Simulation summary

In experiments on CdF2 (cubic, Fm-3m) at ambient pressure, a = 5.388 Å. In experiments on CdF2 (fluorite, Fm-3m) at ambient pressure, the density is 6.386 g/cm³ (295 K, X-ray). DFT-PBEsol gives cubic CdF2 (at a pressure of 10 GPa) a lattice constant a of 5.262 Å, a crystal density of 6.857 g cm⁻³, a mean nearest-neighbor separation of 2.279 Å, a minimum first-shell coordination distance d_min of Cd of 2.279 Å, a first-shell Cd bond distance (max.) of 2.279 Å and a volume change of -7.274 %. As measured, Tl3TaS4 (I-43m) has a = 7.67 Å (diffraction). DFT-r2SCAN gives Tl3TaS4 (I-43m) a lattice constant a of 7.743 Å, a crystal density of 6.597 g cm⁻³ and a mean nearest-neighbor separation of 2.610 Å. In experiments on Ba2SnO4 (I4/mmm), the density is 6.4 g/cm³ (nanostructure, experimental, nanocrystalline powder, hydrostatic in toluene). In experiments on Ba2SnO4 (I4/mmm) at ambient pressure, a = 4.13, c = 13.27 Å. DFT-PBEsol predicts that K2NiF4-type Ba2SnO4 (at a pressure of 1.5 GPa) has a lattice constant a of 4.134 Å, a length of lattice vector c of 13.11 Å, a crystal density of 6.779 g cm⁻³, a mean nearest-neighbor separation of 2.211 Å, a minimum first-shell coordination distance d_min of Sn of 2.067 Å and a first-shell Sn bond distance (max.) of 2.069 Å. When YZn (Pm-3m) is measured, a = 3.577 Å (CsCl type, 298 K). DFT-PBEsol predicts that B2 YZn has a lattice constant a of 3.519 Å, a crystal density of 5.879 g cm⁻³, a mean nearest-neighbor separation of 3.048 Å and a Zn–neighbour distance averaged over the 8 closest atoms of 3.048 Å. In experiments on unstrained BAs (F-43m), a = 4.777 Å. In experiments on unstrained BAs (zincblende, F-43m), the density is 5.22 g/cm³ (300 K). DFT-PBEsol predicts that cubic BAs (F-43m) (+0.8% biaxial strain in the (111) plane) has a lattice constant a of 4.791 Å, a crystal density of 5.178 g cm⁻³, a mean nearest-neighbor separation of 2.066 Å, a minimum first-shell coordination distance d_min of As of 2.066 Å, a first-shell As bond distance (max.) of 2.077 Å and an out-of-plane strain normal to (111) of -0.186 %. Measurements on CaTe (Fm-3m) find a = 6.356 Å (NaCl type, 298 K) and a density of 4.33 g/cm³ (B1). DFT-PBEsol gives NaCl-type CaTe a lattice constant a of 6.292 Å, a crystal density of 4.472 g cm⁻³ and a mean nearest-neighbor separation of 3.146 Å. Experimentally, CuAlO2 (R-3m) has a = 2.86 Å (delafossite) and a density of 5.104 g/cm³ (rhombohedral, X-ray). DFT-r2SCAN predicts that 3R-CuAlO2 has a lattice constant a of 2.843 Å, a length of lattice vector c of 16.97 Å, a crystal density of 5.137 g cm⁻³, a mean nearest-neighbor separation of 1.875 Å and an Al–neighbour distance averaged over the 6 closest atoms of 1.903 Å. In experiments on unstrained TaGa3 (I4/mmm), a = 3.79, c = 8.94 Å (diffraction). DFT-PBEsol gives TiAl3-type TaGa3 (-1.2% biaxial strain parallel to (001)) a lattice constant a of 3.731 Å, a length of lattice vector c of 8.684 Å, a crystal density of 10.72 g cm⁻³, a mean nearest-neighbor separation of 2.638 Å, a minimum first-shell coordination distance d_min of Ta of 2.638 Å and a first-shell Ta bond distance (max.) of 2.862 Å. In experiments on ReO3 (D0_9, Pm-3m) at ambient pressure, the density is 7.38 g/cm³. In experiments on ReO3 (simple cubic, Pm-3m) at ambient pressure, a = 3.734 Å. DFT-PBEsol gives cubic ReO3 (at a pressure of 5 GPa) a lattice constant a of 3.744 Å, a crystal density of 7.413 g cm⁻³, a mean nearest-neighbor separation of 1.872 Å, a minimum first-shell coordination distance d_min of Re of 1.872 Å, a first-shell Re bond distance (max.) of 1.872 Å and a volume change of -1.837 %. In the lab, LiCoO2 (R-3m) shows a = 2.816, c = 14.08 Å (powder X-ray diffraction) and a density of 5.1 g/cm³ (α-NaFeO2 type, theoretical (X-ray) density). DFT-PBEsol gives layered LiCoO2 a lattice constant a of 2.815 Å, a length of lattice vector c of 13.80 Å, a crystal density of 5.149 g cm⁻³ and a mean nearest-neighbor separation of 1.951 Å. In the lab, ZnCO3 (calcite type (smithsonite), R-3c) at ambient pressure shows a = 4.653, c = 15.025 Å (299 K, X-ray diffraction). In the lab, ZnCO3 (smithsonite, R-3c) at ambient pressure shows a density of 4.4343 g/cm³ (299 K, X-ray). DFT-PBEsol gives calcite-type ZnCO3 (at a pressure of 10 GPa) a lattice constant a of 4.596 Å, a length of lattice vector c of 14.29 Å, a crystal density of 4.778 g cm⁻³, a mean nearest-neighbor separation of 1.437 Å, a minimum first-shell coordination distance d_min of Zn of 2.051 Å and a first-shell Zn bond distance (max.) of 2.051 Å. When Pt3Sn (Pm-3m) is measured, a = 3.998 Å (Cu3Au type (L1_2), from Sn-rich two-phase alloys, X-ray diffraction). DFT-PBEsol predicts that Cu3Au-type Pt3Sn has a lattice constant a of 4.007 Å, a crystal density of 18.18 g cm⁻³, a mean nearest-neighbor separation of 2.833 Å, a minimum first-shell coordination distance d_min of Sn of 2.833 Å and a first-shell Sn bond distance (max.) of 2.833 Å. Experimentally, LaSb (Fm-3m) has a = 6.48 Å (NaCl type (B1)). DFT-PBEsol gives rocksalt LaSb (Fm-3m) a lattice constant a of 6.453 Å, a crystal density of 6.444 g cm⁻³, a mean nearest-neighbor separation of 3.226 Å, a minimum first-shell coordination distance d_min of La of 3.226 Å and a first-shell La bond distance (max.) of 3.226 Å. In experiments on ScAg2 (I4/mmm), a = 3.519, c = 8.992 Å (MoSi2 type). DFT-PBEsol gives ScAg2 (I4/mmm) a lattice constant a of 3.501 Å, a length of lattice vector c of 8.819 Å, a crystal density of 8.011 g cm⁻³ and a mean nearest-neighbor separation of 2.878 Å. Experiment gives CuInO2 (R-3m) a = 3.29, c = 17.39 Å (3-layer polytype, powder). DFT-PBEsol gives delafossite CuInO2 a lattice constant a of 3.310 Å, a crystal density of 6.381 g cm⁻³, a mean nearest-neighbor separation of 1.915 Å and an In–neighbour distance averaged over the 6 closest atoms of 2.185 Å. DFT-PBEsol predicts that Cd2SSe (P-4m2) (under uniaxial strain of +2% in the [001] direction) has a lattice constant a of 4.181 Å, a length of lattice vector c of 6.076 Å, a crystal density of 5.251 g cm⁻³, a mean nearest-neighbor separation of 2.564 Å, a minimum first-shell coordination distance d_min of Se of 2.627 Å and a first-shell Se bond distance (max.) of 2.627 Å.